Simulation summary

Q: What does r²SCAN+rVV10 give for F14PdSb2 in P-1?
A: The mass per unit volume is 4.08 g/cm^3, the energy relative to competing phases is 58 meV atom⁻¹ and the cohesion energy is 3.39 eV per atom.

Task: estimate the an estimate of Eu²⁺'s light (r²SCAN+U ΔSCF and a learned potential's force constants, scaled to measurement) result for Al2S4Sr in I-42d.
Answer: predicted 5d → 4f emission energy Eem of Eu²⁺ 2.49 eV

Q: What does DFT-r2SCAN give for the (100) surface of CoRhO3 in Pna21 (no spin)?
A: The γ_surf is 2.08 J m⁻².

Q: What does RPBE give for the (001) AlCu2GaMg2 surface in Cmcm?
A: The RPBE ΔE_ads(*H) is 0.02 eV, the RPBE Ead(CH3) is 0.70 eV and the ΔE(*H) − ΔE(*CH3) (GGA-RPBE) is -0.69 eV.

Q: What does DFT-HSE06 give for Cl6Rb2Sb in P4/mmm?
A: The calculated energy gap is 0.83 eV.

Q: What does DFT-r2SCAN give for KLiMoO4 in Cc?
A: The net spin moment is 0.00 Bohr magnetons per atom.

Q: What does DFT-HSE06 give for CuTe2Y in P3m1?
A: The calculated energy gap is 1.18 eV.
Experiment gives CuTe2Y (low-temperature trigonal, P-3m1) a band gap of 0.6 eV (ceramic).

Q: What does DFT (LDA) give for Au5Ba in P6/mmm (compare: elements)?
A: The DFT-LDA atomic volume is 20.74 A^3/atom and the LDA-calculated formation enthalpy ΔHf at 0 K is -0.452 eV per atom.
As measured, it has a volume of 21.23 Å³/atom (diffraction).

Q: What does DFT-r2SCAN give for B2DyIr3 in P6/mmm?
A: The E_f is -0.77 eV per atom.

Q: What does RPBE give for the (0001) trigonal Bi2Pt surface in P31m?
A: The RPBE activation energy for H2O dissociation from the gas phase is 1.65 eV, the RPBE transition-state energy for H2O dissociation is 1.65 eV and the RPBE energy of H2O fragments coadsorbed on neighboring sites is 1.06 eV.

Task: estimate the r²SCAN+rVV10 result for KNaPo2 in P63/mmc.
Answer: E_f -0.73 eV per atom

Q: What does DFT-r2SCAN give for the (01-12) La2LuO6Sc surface in R3 (remark: may be polar)?
A: The γ_surf is 1.24 J m⁻².

Task: estimate the VASP (PBE) result for the ZrN-gated HfO2/SiO2 bilayer (1.8 nm/0.7 nm) containing 3 cap-plane Zr along with 3 O-plane and 4 contact-plane vacancies.
Answer: threshold gate voltage 0.0845 V, log10 of the gate leakage J_leak -2.95 A/cm², 2D carrier density in the channel 9.65 10¹²/cm² and EWF 4.29 eV

Q: What does DFT-r2SCAN give for the (011) NbPtSi surface in Pnma?
A: The γ_surf is 2.25 J m⁻².

Task: estimate the r²SCAN+rVV10 result for F4OU in R3m.
Answer: volume 15.8 A^3/atom
Experimentally, F4OU (R3m) has a volume of 15.56 Å³/atom (diffraction).

Task: estimate the DFT-r2SCAN result for Nd2O2Se in P-3m1.
Answer: bulk modulus 108 GPa